Simulation summary

We ran r2SCAN on Ti3Ir2Ga3 in #189 and found that its density of states within about 0.2 eV of the Fermi level is 0.321 states/eV per atom. When RuPdO2 in R-3m is calculated with vdW-DF-cx, the density of states within about 0.2 eV of the Fermi level is 0.740 states/eV per atom and the mean Fermi velocity is 3.279 10⁵ m/s. When PbGe2 in #141 is calculated with HSE06, the density of states within about 0.2 eV of the Fermi level is 0.108 states/eV per atom. We ran r2SCAN on CdSiN2 in #122 (under 8 GPa) and found that its volume is 11.4 Å³/atom. When LaYInZn in F-43m is calculated with PET-OMat-S (machine-learned potential), the longitudinal speed of sound in a polycrystal is 3.651 km/s, the transverse speed of sound in a polycrystal is 1.965 km/s and the elastic Debye temperature is 217.2 K. When GaSF in #156 is calculated with vdW-DF-C09, the volume is 19.2 Å³/atom. When half-Heusler ErPtSb is calculated with LDA, the density of states within about 0.2 eV of the Fermi level is 5.141 states/eV per atom, the mean Fermi velocity is 0.358 10⁵ m/s, the spin polarisation near the Fermi level is -96.00 % and the largest spin moment on one atom is 2.723 μB. We ran PET-OMat-S+D3(BJ) (machine-learned potential) on monoclinic Ga2S3 in Cc and found that its volume is 21.3 Å³/atom. As measured, it has a volume of 21.34 Å³/atom (294 K, diffraction).